{"compound": "HfTiO₄ (hafnium titanate)", "space_group": "Cmmm, No. 65", "method": "r²SCAN", "volume [Å³/atom]": 11.5}
{"compound": "LiCoSi₂O₆", "space_group": "C2/c, No. 15", "method": "r²SCAN", "volume [Å³/atom]": 9.7}
{"compound": "AlB11C3N10", "space_group": "Aem2", "method": "r²SCAN", "volume [Å³/atom]": 11.1}
{"compound": "KWO₃", "space_group": "Pn3̄, No. 201", "method": "r²SCAN", "volume [Å³/atom]": 14.2}
{"compound": "Cd₃O₂S", "space_group": "Cc, No. 9", "system": "no spin", "method": "r²SCAN", "volume [Å³/atom]": 18.8}
{"compound": "Hf₂TaW₂C₅", "space_group": "P3m1, No. 156", "method": "r²SCAN", "volume [Å³/atom]": 11.2}
{"compound": "tetragonal zirconium oxysulfide", "experiment": "ZrOS (P213): volume = 15.40 Å³/atom (diffraction)", "method": "HSE", "volume [Å³/atom]": 13.6}
{"compound": "CaRh₃Ga₂", "space_group": "P6/mmm, No. 191", "method": "GGA-PBEsol", "volume [Å³/atom]": 16.8}
{"compound": "CoGaSn", "space_group": "F4̄3m, No. 216", "method": "r²SCAN", "volume [Å³/atom]": 16.9}
{"compound": "Li7BiSe2", "space_group": "C2/m", "method": "r²SCAN", "volume [Å³/atom]": 18.5}
{"compound": "Ba8Pd11", "space_group": "R-3m", "method": "r²SCAN", "volume [Å³/atom]": 26.6}
{"compound": "Zn15SiSe6S10", "space_group": "R3m", "method": "r2SCAN+rVV10", "volume [Å³/atom]": 20.8}
{"compound": "Ce₄NiSb₄", "space_group": "I4̄2m, No. 121", "method": "r²SCAN", "volume [Å³/atom]": 30.5}
{"compound": "BaAl₂Te₄", "space_group": "P4/nbm, No. 125", "experiment": "volume = 34.77 Å³/atom (diffraction)", "method": "r2SCAN+rVV10", "volume [Å³/atom]": 35.0}
{"compound": "ScVGe", "space_group": "P4/nmm, No. 129", "method": "r²SCAN", "volume [Å³/atom]": 17.0}
{"compound": "LaPtCd₂", "space_group": "Cmcm, No. 63", "method": "r2SCAN+rVV10", "volume [Å³/atom]": 22.9}
{"compound": "LaAgBiSb₃O₁₁", "space_group": "P23, No. 195", "method": "r²SCAN", "volume [Å³/atom]": 12.9}
{"compound": "Mg₂Mo₂C", "space_group": "P3̄m1, No. 164", "method": "r²SCAN", "volume [Å³/atom]": 15.9}
{"compound": "Cs₆Pb₅InBr₁₈", "space_group": "P1̄, No. 2", "method": "HSEsol", "volume [Å³/atom]": 38.9}
{"compound": "PdGa₂Ir₃O₁₂", "space_group": "Cmmm, No. 65", "method": "r²SCAN", "volume [Å³/atom]": 10.5}
{"compound": "K₂LiV₅O₁₄·5H₂O", "space_group": "P1̄, No. 2", "method": "r²SCAN", "volume [Å³/atom]": 10.6}
{"compound": "Ni₇Ga₂O₁₀", "space_group": "P1̄, No. 2", "method": "HSE", "volume [Å³/atom]": 9.5}
{"compound": "ZnBe₄Te₅", "space_group": "R3m, No. 160", "method": "r²SCAN", "volume [Å³/atom]": 23.8}
{"compound": "La4CuGaAs2F2", "space_group": "P63/mmc", "method": "r²SCAN", "volume [Å³/atom]": 23.7}
{"compound": "BaTb2O4", "space_group": "C2/m", "system": "no spin", "method": "r²SCAN", "volume [Å³/atom]": 16.0}
{"compound": "Ba2ScSbO6", "space_group": "Fm-3m", "method": "r²SCAN", "volume [Å³/atom]": 13.9}
{"compound": "PdTi₂O₆", "space_group": "P4₂/mnm, No. 136", "method": "r²SCAN", "volume [Å³/atom]": 10.5}
{"compound": "Ta₄TeS₇", "space_group": "P3m1, No. 156", "method": "r2SCAN+rVV10", "volume [Å³/atom]": 20.7}
{"compound": "Zr₂PTe₂", "space_group": "P3̄m1, No. 164", "method": "r2SCAN+rVV10", "volume [Å³/atom]": 25.6}
{"compound": "LiLa2BiO6", "space_group": "P21/c", "method": "r²SCAN", "volume [Å³/atom]": 13.7}
{"compound": "NaLa₁₀Ni₂Ru₈Si₈O", "space_group": "Amm2, No. 38", "method": "r²SCAN", "volume [Å³/atom]": 22.1}
{"compound": "Rb₂B₃C₂₂", "space_group": "P6̄2m, No. 189", "method": "r²SCAN", "volume [Å³/atom]": 14.9}